Calculated properties

delafossite AgTaN2 (+1% biaxial strain parallel to (11-20)) was studied in DFT (r2SCAN), where its cell volume per atom equals 13.7 Å³ per atom.
Mn4O5 in Cmcm was studied in DFT (r2SCAN) (remark: not the ground state), where its N(E) within ~0.4 eV of E_F equals 0.350 states/eV per atom, its spin polarisation of the electronic states near the Fermi level equals 94.22 % and its largest on-site spin moment equals 4.119 Bohr magnetons.
Within LAK, Sr2VSbO6 in P4/mmm is found to have a total magnetic moment per atom of 0.20 μ_B/atom.
YLuSi2O7 in C2 was studied in DFT (PBEsol), where its CBM effective mass equals 0.49 m_0.
Within DFT (PBEsol), RbBe2BO3F2 in R32 (-2% uniaxial strain parallel to [0001]) is found to have a cell volume per atom of 12.4 Å³ per atom. In the lab, unstrained RbBe2BO3F2 (R32) shows a volume of 12.53 Å³/atom (293 K, diffraction).
Within DFT (r2SCAN), ordered Hg0.125Zn0.875Te in Pm (+1.5% biaxial strain parallel to (010)) is found to have a directional harmonic mean hole mass ⟨1/m_h*⟩⁻¹ of 0.228 m_0, a strain energy E_s of 3.667 meV/atom and a mean in-plane stress (negative in compression) of 1.348 GPa.
Within DFT (r2SCAN), ordered Ge0.75Si0.25 in P-6m2 (-1.5% uniaxial strain parallel to [0001]) is found to have an a-axis length of 3.965 Å, a cell length c of 12.78 Å, a calculated density of 4.694 g/cm^3, an average distance from each atom to its closest neighbor of 2.395 Å, a shortest Si–neighbor distance in the first coordination shell of 2.370 Å and a longest Si–neighbour distance in the first coordination sphere of 2.411 Å.
A15 V3Ga (shear strain of +5.4% between the [001] and [110] directions) was studied in RPBE, where its N(E) within ~0.2 eV of E_F equals 1.703 states/eV per atom and its largest on-site spin moment equals 0.000 Bohr magnetons.
PbIn in R-3m (on the lattice of HgIn) was studied in DFT (PBE), where its N(E) within ~0.2 eV of E_F equals 0.500 states/eV per atom and its average Fermi velocity equals 12.50 10⁵ m/s.
Within DFT (r2SCAN), YNbCS in R3m (at 6 GPa) is found to have a volumetric strain of -3.604 %.
NaAuSe in P4/nmm was studied in rev-vdW-DF2, where its cell volume per atom equals 23.3 Å³ per atom.
Within DFT (PBEsol), Mn2ZrGeO6 in R3 is found to have a total magnetic moment per atom of 0.00 μ_B/atom.
Within DFT (PBE), rocksalt ZrC in Fm-3m (external pressure of 20 GPa) is found to have a cell volume per atom of 12.0 Å³ per atom. Experimentally, ZrC (Fm-3m) at ambient pressure has a volume of 12.98 Å³/atom (298 K, diffraction).
Within rSCAN, In2CS in P3m1 is found to have a cell volume per atom of 20.8 Å³ per atom.
Within PET-OMat-S (machine-learned potential), Sn2GeC in I212121 is found to have a lowest ω_opt(Γ) (< 0 if imaginary) of 55.27 cm^-1.
Within PBE+D3(BJ), PbSi4C7 in P-6 (-0.75% uniaxial strain along [1-100]) is found to have a calculated minimum direct energy gap of 0.214 eV.